Compound & Symmetry & Case & Theory & Remark & Result & experimental value \\
\hline
VMoSe2Te2 & P3m1 & on the lattice of WMoSe2Te2 & vdW-DF-cx & - & calculated E_g 0.00 eV & - \\
Al3B5N8 & Cm, monoclinic & uniaxial [100] strain of +2%, laterally clamped & optB88-vdW & doubtful & directionally averaged hole effective mass (harmonic mean) 0.804 mₑ & - \\
niobium nitride & I41md, tetragonal & - & PET-OMat-S (machine-learned potential) & - & elastic stiffness coefficient c44 189.6 GPa; Hill-averaged Poisson ratio 0.232; aggregate compressional wave velocity V_P 8.550 km/s; speed of sound (shear waves, polycrystal) 5.049 km/s; Debye temperature from elastic constants 746.1 K & NbN (hexagonal epsilon-NbN, P63/mmc): Poisson's ratio 0.272 (ceramic, 300 K, ultrasonic interferometry), longitudinal speed of sound 8.77 km/s (ceramic, 300 K, ultrasonic interferometry), transverse speed of sound 4.91 km/s (ceramic, 300 K, ultrasonic interferometry); NbN (phase not stated): Debye temperature 309 K \\
titanium & Fm-3m, cubic & - & DFT (LDA) & - & electronic density of states near the Fermi level (within about 0.4 eV) 1.713 states/eV per atom & - \\
Ga2Te2ClI & - & sheet, +1.5% biaxial strain in its plane & DFT-PBEsol & doubtful & conduction band minimum below the vacuum level 4.48 eV & - \\
TiCo2Ni & P4/mmm, tetragonal & - & EAM (force field) & - & atomic volume 12.5 Å³/atom & - \\
TiCoNiSi6 & P3m1, trigonal & +2% [1-100] uniaxial strain & DFT (r2SCAN) & - & calculated E_g 0.00 eV & - \\
Ti2VCu3 & P3m1 & - & DFT (LDA) & - & length of lattice vector a 2.572 angstrom; lattice parameter c 13.31 angstrom; mass per unit volume 7.350 g/cm3; average distance from each atom to its closest neighbor 2.552 angstrom; shortest Ti–neighbor distance in the first coordination shell 2.572 angstrom; largest Ti–ligand distance in the first coordination shell 2.820 angstrom & - \\
SnGeSi2O8 & Pmmm, orthorhombic & +0.8% [010] uniaxial strain & DFT-PBEsol & - & directionally averaged hole effective mass (harmonic mean) 1.408 mₑ; strain energy E_s 0.745 meV atom⁻¹; stress along the uniaxial loading direction (positive for tension) 3.651 GPa & - \\
WCrP2Cl2 & P-6m2 & - & MACE-MPA-0 (machine-learned potential) & doubtful: it includes the strain energy of another functional's geometry & formation energy from the elements -0.06 eV per atom & - \\
Na4HgAs2 & R-3m, rhombohedral & - & WC & - & elastic stiffness coefficient c13 9.18 GPa; elastic stiffness coefficient c33 61.57 GPa; elastic stiffness coefficient c44 5.30 GPa; Hill-averaged Poisson ratio 0.287; aggregate compressional wave velocity V_P 3.165 km/s; speed of sound (shear waves, polycrystal) 1.731 km/s & - \\
Al3PAs2 & P3m1, trigonal & - & PET-OMAD-S (machine-learned potential) & - & atomic volume 22.0 Å³/atom & - \\
ScGaO3 & P63/mmc & - & hybrid DFT (HSE06) & - & calculated E_g 4.72 eV & - \\
NiHgO4 & Amm2 & - & DFT-PBEsol & - & calculated E_g 0.00 eV & - \\
HfZr2NbO8 & Pmm2 & -1.5% uniaxial strain along [100] & DFT-PBEsol & - & atomic volume 10.7 Å³/atom & - \\
L12 Fe3Ge & - & - & DFT (LDA) & without LO-TO splitting & highest phonon wavenumber at q = 0 (without LO–TO splitting) 296 1/cm & - \\